Calculated properties

At the TM level, a film, in (100) orientation, of Fe2RhAu (~8 Å thick ({110} of the parent tetragonal lattice)) shows a net spin moment of 1.7 μ_B/atom.
At the HSE06 level, a neutral magnesium monovacancy in Mg3Y3IrCuZn [P3, #143] (27-atom supercell) shows an average DOS within approximately ±0.4 eV of the Fermi level of 0.649 states/eV per atom.
According to r2SCAN, Hf2MnPd9 [P4/mmm, #123] has an average DOS within approximately ±0.4 eV of the Fermi level of 0.435 states/eV per atom, a spin polarisation near the Fermi level of 1.90 % and a largest single-site spin moment (m_max) of 4.351 μB.
At the PBEsol level, the (110) surface of TiRhAs [F-43m] (10.3 Å film) shows a surface energy γ of 1.9 J/m2.
According to HSE06+D3(BJ), a silicon substitutional on indium (next to 1 In and 3 Se) in In2GaSe3 [C2/m, #12] (site fraction 1/12) (remark: doubtful: it includes the strain energy of another functional's geometry) has a substitution energy E_sub of 1.9 eV.
According to PBEsol+DMFT, ordered Ti3Fe2Al0.5In0.5 [I4/mmm, #139] has a maximum dynamically screened moment of a d shell in the paramagnetic state of 0.169 μB, a highest instantaneous on-site magnetic moment of the d electrons of 1.686 μB and a quasiparticle mass enhancement of 1.233.
According to HSE06, SrCa2Zn2Ga7 [R-3m] has an E_f of -0.4 eV per atom.
At the PET-OMat-S (machine-learned potential) level, a lanthanum substitutional on barium (site 1 of 3) in Ba6Ga2O [P2_1/c, #14] (site fraction 1/24) shows a substitution energy E_sub of -0.2 eV.
According to PBEsol, GeS2 [Fdd2] has a V/N of 28 Å^3/atom. In the lab, it shows a volume of 24.82 Å³/atom (diffraction).
According to vdW-DF3-opt1, a (110)-oriented surface of Y4HfRh5 [P4/mmm, #123] (film thickness 9.4 Å) has a vacuum work function of 3.8 eV.
At the HSE06 level, a (001)-oriented surface of Hf2ZnC [Cmcm, #63] (film thickness 4.5 Å) (remark: doubtful: it includes the strain energy of another functional's geometry) shows a surface energy γ of 1.8 J/m2.
According to MACE-MPA-0 (machine-learned potential), Bi3SbTe6 [P2_1/m, #11] (remark: without LO-TO splitting) has an ω_max(Γ) of 151 cm-1.